Simulation summary

According to r2SCAN+rVV10, CrY₃O₄Se₂ [P-3m1] has a calculated least direct gap of 1.75 eV.

At the DFT-r2SCAN level, Ni₄LaSrP₄ [P4/mmm] (spin-paired calculation) shows a volume of 16.4 Å³/atom.

According to a fit to the RPA's screening (on r2SCAN's bands), TlBi2O4Br [P4/mmm] has an inverse range of the screening of 1.32 Å⁻¹.

According to a calculation of Ce³⁺'s light (PBEsol ΔSCF and a learned potential's force constants), cubic BaF₂ has a width of each of Ce³⁺'s two emission bands at 300 K of 130 meV.

According to DFT-PBE, Os₂ErSi₂ [I4/mmm] has an energy of formation of -0.70 eV/atom.

According to DFT-HSE06, Fe₂O₅P [C2/c] has a calculated band gap of 0.00 eV.

According to r2SCAN+rVV10, Mn₄KAsSe₃ [Amm2] has a largest atomic moment of 3.98 μB, a magnetisation of 0.00 T and a lead of parallel spins over the best other order of -458.6 meV per magnetic atom.

At the DFT-r2SCAN level, RbTl2GaF6 [Fm-3m] shows an energy of formation of -2.56 eV/atom.